Co2 Li2 Ni1 Rh3 in No. 187; GGA-PBEsol (remark: the magnetic order is undecided); maximum on-site magnetic moment: 1.87 μB; magnetisation μ0M: 0.64 T; unsigned degree of spin polarisation at EF: 42 %; FM stabilisation energy against the most favourable competing order: 0.0 meV per magnetic atom
VCr3Ni3 in Cm; r²SCAN (remark: the magnetic order is undecided); maximum on-site magnetic moment: 2.63 μB; magnetisation μ0M: 0.07 T; unsigned degree of spin polarisation at EF: 0.00 %
Bi2IrO5 in C2/c; r2SCAN+rVV10; maximum on-site magnetic moment: 0.31 μB; magnetisation μ0M: 0.00 T; FM stabilisation energy against the most favourable competing order: -18 meV per magnetic atom
Ba2 Hf1 Ir1 O6 in No. 65; r²SCAN; maximum on-site magnetic moment: 0.42 μB; magnetisation μ0M: 0.00 T; FM stabilisation energy against the most favourable competing order: -8 meV per magnetic atom
Co1 Ge2 Mn1 Ni2 in No. 51; r²SCAN; maximum on-site magnetic moment: 3.47 μB; magnetisation μ0M: 0.00 T; unsigned degree of spin polarisation at EF: 0.00 %; FM stabilisation energy against the most favourable competing order: -7 meV per magnetic atom
As3 Co2 Ta1 in No. 187; r2SCAN+rVV10 (remark: the magnetic order is undecided); maximum on-site magnetic moment: 0.37 μB; magnetisation μ0M: 0.00 T; unsigned degree of spin polarisation at EF: 0.00 %; FM stabilisation energy against the most favourable competing order: -2 meV per magnetic atom
Mn1 Nb8 S8 Ta7 in No. 99; r2SCAN+rVV10 (remark: the magnetic order is undecided); maximum on-site magnetic moment: 3.46 μB; magnetisation μ0M: 0.09 T; unsigned degree of spin polarisation at EF: 24 %; FM stabilisation energy against the most favourable competing order: 1 meV per magnetic atom
Co2 Pt1 Sc1 in No. 99; r²SCAN (remark: the magnetic order is undecided); maximum on-site magnetic moment: 1.96 μB; magnetisation μ0M: 0.70 T; unsigned degree of spin polarisation at EF: 43 %; FM stabilisation energy against the most favourable competing order: 0.0 meV per magnetic atom
Si1 Ti4 in No. 129; r²SCAN (remark: the magnetic order is undecided); maximum on-site magnetic moment: 0.89 μB; magnetisation μ0M: 0.07 T; unsigned degree of spin polarisation at EF: 6 %; FM stabilisation energy against the most favourable competing order: -44 meV per magnetic atom
Al1 Hf1 Mn3 Ti1 in No. 160; r²SCAN; maximum on-site magnetic moment: 3.00 μB; magnetisation μ0M: 0.19 T; unsigned degree of spin polarisation at EF: 10 %
alpha-strontium manganite in No. 194; r2SCANh; maximum on-site magnetic moment: 2.47 μB; magnetisation μ0M: 0.00 T; FM stabilisation energy against the most favourable competing order: -83 meV per magnetic atom [experiment: SrMnO3 (Pm-3m): ordered moment 2.6 μB (for Mn, 77 K, neutron diffraction)]
Cu2IrO4 in P-1; r²SCAN; maximum on-site magnetic moment: 0.60 μB; magnetisation μ0M: 0.00 T; unsigned degree of spin polarisation at EF: 0.00 %